Simulation summary

compound  space group  method  result  expt.
BaCeSn2S6  Pmc21  HSE06  calculated lowest direct bandgap 0.87 eV  -
Br₄EuLi  I4₁/a  r2SCAN+rVV10  principal EFG component Vzz at the Li site 0.07 ×10²¹ V/m²; η of the EFG at Li 0.00; Li NQCC (absolute value) 0.064 MHz; highest pure quadrupole resonance frequency of lithium 0.032 MHz; principal EFG component Vzz at the Br site -9.75 ×10²¹ V/m²; η of the EFG at Br 0.63  -
CdO₂₄P₆Sn₄  R3̄  r2SCAN  cell volume per atom 13.2 Å^3/atom  -
Mo₄Nb₅Zn  P4/mmm  r2SCAN  NN Nb–Mo separation 2.75 angstrom; NN Nb–Zn separation 2.76 angstrom  -
CaMnO₆Te  P312  r2SCAN+U  electron effective mass 6.90 m_0  -
yttrium(III) oxide  P2₁/m  r2SCAN  cell volume per atom 14.0 Å^3/atom  Y2O3 (Ia-3): volume = 14.81 Å³/atom (diffraction)
La2Ir4CuP3  P-4m2  r2SCAN  3d-projected electron count per Cu site in the occupied bands 9.7; normalized first moment of the occupied Cu 3d projected density of states about EF -3.32 eV; 3p-projected electron count per P site in the occupied bands 3.5; normalized first moment of the occupied P 3p projected density of states about EF -5.32 eV  -
As₂CdK₂Zn  Ibam  r2SCAN+rVV10  mh* along a 0.38 m_0; hole effective mass along the c axis 0.40 m_0; b-axis hole mass mh,b 30 m_0  -
C₁₂H₁₂Br₂MnN₄O₂  C2/c  r2SCAN+rVV10 shifted to the HSE06 gap  calculated offset of the absorption onset above the band gap 0.04 eV; direct absorption edge (α = 10 μm⁻¹) 4.19 eV; direct optical absorption coefficient α at λ = 589 nm 0.00 per μm; ideal solar cell efficiency for a 0.5 μm thick absorber with direct absorption only 5.9 %  -
Bi₃Ca₂In₄  C2/m  r2SCAN+rVV10  3d-projected local density of states at the Fermi level per eV per calcium atom 0.39; 5s-projected local density of states at the Fermi level per eV per indium atom 0.12; 5p-projected local density of states at the Fermi level per eV per indium atom 0.35; 6s-projected local density of states at the Fermi level per eV per bismuth atom 0.025; 6p-projected local density of states at the Fermi level per eV per bismuth atom 0.49  -
AgCu₂S₄Ta  P4̄2m  HSE06  calculated energy band gap 2.78 eV  -
N₁₂Np₆Pu  R3̄  r2SCAN  NN Np–N separation 2.15 angstrom; NN Pu–N separation 2.19 angstrom  -
RhPd2In6  P-3m1  r2SCAN  4d-projected electron count per Rh site in the occupied bands 8.5; normalized first moment of the occupied Rh 4d projected density of states about EF -2.21 eV; 4d-projected electron count per Pd site in the occupied bands 9.3; normalized first moment of the occupied Pd 4d projected density of states about EF -3.41 eV; 5s-projected electron count per In site in the occupied bands 1.1; normalized first moment of the occupied In 5s projected density of states about EF -5.78 eV  -
LaNNi  P4₂/mmc  r2SCAN  Im ε_inter at ħω = 3 eV 8.2; Im ε_inter at ħω = 5 eV 6.5  -
double perovskite GdO₆SbSr₂  -  r2SCAN  5d-projected electron count per Gd site in the occupied bands 1.3; band center ε_5d − E_VBM of occupied Gd states -2.27 eV; 4f-projected electron count per Gd site in the occupied bands 7.1; band center ε_4f − E_VBM of occupied Gd states -1.74 eV; 5s-projected electron count per Sb site in the occupied bands 0.7; band center ε_5s − E_VBM of occupied Sb states -7.12 eV  -
AuBa₂N  R3̄m  r2SCAN+rVV10  cell volume per atom 27.5 Å^3/atom  -